{"compound": "FeCo7", "space_group": "Fm-3m", "method": "WC", "volume per atom [Å³ per atom]": 10.7}
{"compound": "CdBe2HgSe4", "space_group": "I-42m", "method": "hybrid DFT (HSE06)", "volume per atom [Å³ per atom]": 22.5}
{"compound": "RuIn2", "space_group": "P4/mmm", "method": "r2SCAN+SOC", "volume per atom [Å³ per atom]": 21.0}
{"compound": "Ba3Mn2S6", "space_group": "I4/mmm", "system": "spins alternating (100) planes", "method": "DFT-PBEsol", "volume per atom [Å³ per atom]": 24.1}
{"compound": "Tl3SeO4F", "space_group": "I4/mcm", "system": "-1.2% uniaxial strain along [001]", "method": "DFT (r2SCAN)", "volume per atom [Å³ per atom]": 18.7}
{"compound": "Cu6InSn", "space_group": "P-6m2", "method": "GAM", "volume per atom [Å³ per atom]": 14.9}
{"compound": "tetragonal GdSBr", "space_group": "#129", "method": "DFT (r2SCAN)", "volume per atom [Å³ per atom]": 23.9}
{"compound": "tetragonal CoPd₄Zn", "space_group": "#123", "method": "rVV10", "volume per atom [Å³ per atom]": 14.7}
{"compound": "trigonal CaTiSeO₆", "space_group": "#162", "method": "DFT (r2SCAN)", "volume per atom [Å³ per atom]": 12.6}
{"compound": "K2ZrTaS6", "space_group": "Fm-3m", "method": "MACE-MPA-0 (machine-learned potential)", "volume per atom [Å³ per atom]": 24.7}
{"compound": "rhombohedral Pb₅SnZnSe₇", "space_group": "#160", "method": "GFN1-xTB (tight binding)", "volume per atom [Å³ per atom]": 25.0}
{"compound": "Eu3SnZnTe5", "space_group": "R3m", "method": "MACE-MPA-0 (machine-learned potential)", "volume per atom [Å³ per atom]": 32.7}
{"compound": "tetragonal Fe₅PtNi₂", "space_group": "#139", "method": "HSEsol", "volume per atom [Å³ per atom]": 12.2}
{"compound": "tetragonal Hf₃Mn₂Ag", "space_group": "#123", "system": "at 10 gigapascals", "method": "SevenNet-l3i5 (machine-learned potential)", "volume per atom [Å³ per atom]": 16.3}
{"compound": "rhombohedral Ca₂LaAg₂Al₇", "space_group": "#166", "method": "DFT-PBEsol", "volume per atom [Å³ per atom]": 20.2}
{"compound": "tetragonal TaFeNi₂", "space_group": "#139", "method": "PET-OMat-S (machine-learned potential)", "volume per atom [Å³ per atom]": 12.5}
{"compound": "SrPbF6", "space_group": "R-3", "method": "DFT-PBEsol", "volume per atom [Å³ per atom]": 13.5, "measured": "SrPbF6 (P42/mmc): volume = 15.20 Å³/atom (diffraction)"}
{"compound": "monoclinic germanium tetrafluoride", "space_group": "#15", "method": "r2SCAN+D3(BJ)", "volume per atom [Å³ per atom]": 13.9, "measured": "GeF4 (I-43m): volume = 16.50 Å³/atom (diffraction)"}
{"compound": "orthorhombic TaW₅Mo", "space_group": "#42", "method": "EAM (force field)", "volume per atom [Å³ per atom]": 16.1}
{"compound": "orthorhombic Cu₂HgGeS₂Te₂", "space_group": "#42", "method": "DFT-PBEsol", "volume per atom [Å³ per atom]": 23.6}
{"compound": "MgSc5Mn3Ni3", "space_group": "Imm2", "method": "DFT (r2SCAN)", "volume per atom [Å³ per atom]": 17.4}
{"compound": "tetragonal germanium disulfide", "space_group": "#122", "system": "+3% uniaxial strain parallel to [001]", "method": "DFT (r2SCAN)", "volume per atom [Å³ per atom]": 24.1, "measured": "unstrained GeS2 (I-42d): volume = 22.88 Å³/atom (diffraction)"}
{"compound": "hexagonal YSnGe", "space_group": "#194", "method": "DFT (r2SCAN)", "volume per atom [Å³ per atom]": 24.8}
{"compound": "trigonal NaLiZnO₂", "space_group": "#156", "system": "-1.2% uniaxial strain parallel to [0001]", "method": "MACE-MPA-0 (machine-learned potential)", "volume per atom [Å³ per atom]": 11.2}